Calculated properties

Formula & Space group & Case & Theory & Remark & Result & expt. \\
\hline
ordered Pt$_2$Ge$_{0.5}$Si$_{0.5}$ & No. 187 & - & PET-MAD-S 1.6 (machine-learned potential) & doubtful: it relaxed to a cell whose proportions differ from the given one's by over 8% & formation energy -0.36 eV per atom & - \\
TiNbSi$_2$ & No. 71 & ε$_{biax}$ = +1% in the (001) plane & LAK & - & computed band gap 0.00 eV & - \\
SbNi$_2$GaO$_6$ & No. 146 & - & r2SCAN & - & largest spin moment on one atom 1.650 μB & - \\
ordered CdSe$_{0.5}$Te$_{0.5}$ & No. 115 & - & r2SCAN & doubtful: it includes the strain energy of another functional's geometry & formation energy -0.64 eV per atom & - \\
ordered Sn$_{0.2}$Si$_{0.3}$Ge$_{0.5}$ & No. 119 & - & r2SCAN & - & formation energy 0.07 eV per atom & - \\
CeVO4 & I41/amd & - & revPBE & - & net magnetic moment 0.17 μB per atom & - \\
bismuth scandium oxide (BiScO$_3$) & No. 221 & - & SevenNet-l3i5+D3(BJ) (machine-learned potential) & - & volume 13.2 Å³ per atom & BiScO3 (C2): volume 13.73 Å³/atom (diffraction) \\
MoAg & No. 221 & - & PBE & doubtful & mean Fermi velocity 3.914 10⁵ m/s & - \\